formula, symmetry, case, method, remark, volume [Å³/atom], expt.
CuSnO2, P4mm, -, r2SCAN+D3(BJ), doubtful: it relaxed to a cell whose proportions differ from the given one's by over 8%, 16, -
B2NAs, P-4m2, +0.5% biaxial strain in the (110) plane, MACE-MPA-0+D3(BJ) (machine-learned potential), doubtful: it relaxed to a cell whose proportions differ from the given one's by over 8%, 10, -
Ba2TiSnO6, P4/mmm, -, rigid-ion Morse (force field), -, 13, -
α-AgF2, Pbca, -1% uniaxial strain along [100], r2SCAN+D3(BJ), -, 14, unstrained AgF2 (Pbca): volume 13.80 Å³/atom (diffraction)
BaCd3O4, Pm-3m, -, MACE-MPA-0 (machine-learned potential), -, 16, -
Mg2ZnO3, Immm, +4.5% biaxial strain in the (001) plane, CHGNet 0.3.0+D3(BJ) (machine-learned potential), -, 10, -
NbMn2 Laves phase, -, -1% uniaxial strain along [11-20], MACE-MPA-0 (machine-learned potential), -, 13, -
In2CdO4, I4/mmm, at 4 GPa, PET-MAD-S 1.6 (machine-learned potential), -, 13, In2CdO4 (Fd-3m) at ambient pressure: volume 13.75 Å³/atom (diffraction)
Fe6CoNi5, P4/mmm, -, DFT (PBEsol), -, 11, -
LiIr, P-6m2, -, DFT (PBE), -, 14, volume 13.36 Å³/atom (diffraction)
NbIrCoNi, Pmmm, -, DFT (PBE), -, 13, -
SrAuAs, P63/mmc, -3% biaxial strain in the (10-10) plane, vdW-DF-C09, -, 23, -
Sr2HfSnO6, P4/mmm, -, PET-MAD-S 1.6 (machine-learned potential), -, 14, -
CsCl-type RuHf, -, -, revPBE, -, 17, volume 16.77 Å³/atom (diffraction)
CoCuIn, P3m1, -0.5% biaxial strain in the (0001) plane, DFT-LDA, -, 13, -
beta-cristobalite SiO2, I-42d, at 5 GPa, non-SCC DFTB (tight binding), -, 12, SiO2 (P3221) at ambient pressure: volume 12.56 Å³/atom (diffraction)
cubic Cu3N, -, -2.4% uniaxial strain along [001], PET-MAD-S 1.6 (machine-learned potential), -, 13, unstrained Cu3N (Pm-3m): volume 13.87 Å³/atom (diffraction)
Ge3Si7, Imm2, -, r2SCAN meta-GGA, -, 21, -
ScInN2, P4/mmm, +1.2% uniaxial strain along [110], PET-OMat-S (machine-learned potential), -, 12, -
In2Al3As5, C2, -2% biaxial strain in the (001) plane, SevenNet-l3i5+D3(BJ) (machine-learned potential), -, 25, -
beta-GaSe, P63/mmc, +0.8% biaxial strain in the (0001) plane, PBE+D3(BJ), -, 25, unstrained GaSe (P63/mmc): volume 24.24 Å³/atom (diffraction)
TlRbSn2I6, P4/mmm, -, PET-OMat-S (machine-learned potential), -, 49, -
CrSb2, Pnnm, -, DFT-LDA, not the ground state, 21, volume 22.59 Å³/atom (diffraction)
PbSi2Ge3, Cm, -, DFT (PBEsol), -, 24, -
MgTiO3, P4mm, at 10 GPa, DFT (PBEsol), -, 11, MgTiO3 (R-3) at ambient pressure: volume 10.25 Å³/atom (diffraction)
GaAl4As5, R3m, +2.4% uniaxial strain along [0001], DFT (PBEsol), -, 23, -
TiNi6Al, P4/mmm, -, MACE-MPA-0 (machine-learned potential), -, 12, -
PdNi2GeSi2, P4mm, at 4 GPa, DFT (PBEsol), -, 12, -
HfO2, C2/m, +0.8% biaxial strain in the (100) plane, PET-OMAD-S (machine-learned potential), -, 14, unstrained HfO2 (P21/c): volume 11.53 Å³/atom (diffraction)
wurtzite BP, -, -, DFT (PBE), -, 12, BP (F-43m): volume 11.68 Å³/atom (diffraction)
Nb4SSe7, P3m1, -, GFN1-xTB (tight binding), -, 17, -
Ba2ZrTiO6, Fm-3m, -, AM05, -, 14, -